formula, space group, case, method, remark, result, measured
trigonal Cd₃ZnS₃Se, "P3m1, trigonal", -, Stillinger-Weber (force field), -, volume 24.1 Å³/atom, -
wurtzite beryllium telluride, -, +2.4% (0001) biaxial strain, SCAN+rVV10, -, volume 23.2 Å³/atom, -
rhombohedral In₄As₃Sb, "R3m, rhombohedral", -1.5% (0001) biaxial strain, LDA, -, volume 28.5 Å³/atom, -
δ-tungsten mononitride, -, applied [0001]–[11̄00] shear of +2.25%, HSE, without LO-TO splitting, top optical phonon 525 cm-1, -
orthorhombic TiWSi₂O₈, "Imm2, orthorhombic", -, SOGGA, doubtful, volume 9.3 Å³/atom, -
hexagonal Ca₂Cu₂PAs, "P6̄m2, hexagonal", -, HISS, -, calculated smallest direct gap 1.768 eV, -
tetragonal BaAuGa₂Al, "I4̄m2, tetragonal", -, r²SCAN, -, density 7.396 g/cm³; mean distance to the nearest neighbour 2.821 Å; lattice constant a 4.461 Å; lattice constant c 11.30 Å; mean distance from the Au site to its 4 nearest neighbours 2.667 Å, -
orthorhombic Si₂CSn, "Fmm2, orthorhombic", -, SCAN, doubtful: it includes the strain energy of another functional's geometry, energy of formation 0.43 eV/atom, -
tetragonal ZrVW, "P4/nmm, tetragonal", -, AM05, -, density of states within about 0.2 eV of the Fermi level 1.197 states/eV per atom, -
B2 CoGa, "Pm3̄m, cubic", "+3% (111) biaxial strain, out-of-plane dimension fixed", GGA-PBEsol, without LO-TO splitting, top optical phonon 237 cm-1, -
rhombohedral ScAl₃N₄, "R3m, rhombohedral", -, r²SCAN, without LO-TO splitting, top optical phonon 832 cm-1, -
β-mercuric iodide, -, -, DD-PBE0, -, calculated band gap 3.86 eV, band gap = 2.39 eV (β)
cubic Y₃GeC, "Pm3̄m, cubic", -, r²SCAN, -, volume 22.3 Å³/atom, -
GeSSe, I212121, -, GGA-PBEsol, -, bulk modulus 20 GPa, -
cubic K₂SnNbO₆, "Fm3̄m, cubic", -, r²SCAN, -, Poisson's ratio (Hill average) 0.258; longitudinal speed of sound in a polycrystal 7.754 km/s; transverse speed of sound in a polycrystal 4.427 km/s; elastic Debye temperature 619.2 K, -
cubic MnCoTe, "F4̄3m, cubic", -, r²SCAN, without LO-TO splitting, top optical phonon 240 cm-1, -
alpha-PbO2-type germanium dioxide, -, -, HISS, -, volume 8.9 Å³/atom, GeO2 (P42/mnm): volume = 9.26 Å³/atom (diffraction)
monoclinic Rb₂SnF₂Cl₄, "C2/m, monoclinic", -, AM05, -, calculated band gap 3.00 eV, -
orthorhombic hafnium diselenide (HfSe₂), "Pca2₁, orthorhombic", -, LDA, -, energy of formation -1.23 eV/atom, -
BiSBr, P21/m, +0.8% biaxial strain in the (100) plane, evGW@r2SCAN, -, calculated smallest direct gap 3.110 eV, "BiSBr (Pnma): smallest direct gap = 2.03 eV (film, photothermal deflection spectroscopy)"
monoclinic Rb₂HfCl₂I₄, "C2/m, monoclinic", -, HSE, -, energy of formation -1.65 eV/atom, -
trigonal MgHg₃S₄, "P3m1, trigonal", -, EV93, -, mean electron mass 0.10 m_e, -
CoC2N2S2, C2/m, at 1 GPa, r2SCAN+rVV10, without LO-TO splitting, top optical phonon 2178 cm-1, -
monoclinic strontium dialuminate (SrAl₄O₇), "C2/c, monoclinic", -1% (001) biaxial strain, r²SCAN, -, lowest optical phonon at the zone centre (negative if imaginary) 97.22 cm⁻¹; mean electronic relative permittivity 2.666; long-wavelength refractive index (mean over directions) 1.633, "unstrained SrAl4O7 (C2/c): refractive index = 1.64 (at 589 nm, greatest principal value)"
orthorhombic Cd₂Mg₂SSe₃, "Amm2, orthorhombic", -, CAM-B3LYP, -, lowest optical phonon at the zone centre (negative if imaginary) 43.27 cm⁻¹, -
hexagonal Au₂B, "P6₃/mmc, hexagonal", -, LDA, -, volume 13.9 Å³/atom, -
tetragonal CaGaAlTe₄, "P4/nbm, tetragonal", -, r²SCAN, doubtful, static permittivity 13.9, -
trigonal In₂SiGeO₆, "P31m, trigonal", -, GGA-PBEsol, -, hole mass (harmonic mean over directions) 0.915 m_e; shear modulus (Hill average) 48.41 GPa; Young's modulus (Hill average) 127.0 GPa; highest zone-centre vibration of the computed cell 832.5 cm⁻¹; energy of mixing from InGeO3 and InSiO3 in the P-31m structure -12.19 meV/atom; Poisson's ratio (Hill average) 0.312, -
monoclinic InSiS₃, "C2/m, monoclinic", -, rVV10, -, bulk modulus 30 GPa, -
orthorhombic Ga₂BNSb₂, "Imm2, orthorhombic", -, GGA-PBEsol, without LO-TO splitting, top optical phonon 898 cm-1, -
monoclinic BaSnAs, "P2₁/m, monoclinic", -, GGA-PBEsol, doubtful: it relaxed to a cell whose proportions differ from the given one's by over 8%, energy of formation -0.67 eV/atom, -
tetragonal NaAg₂PoF, "P4/mmm, tetragonal", -, LAK, doubtful: it includes the strain energy of another functional's geometry, energy of mixing from Na3PoF and Ag3PoF in the Pm-3m structure -37.97 meV/atom, -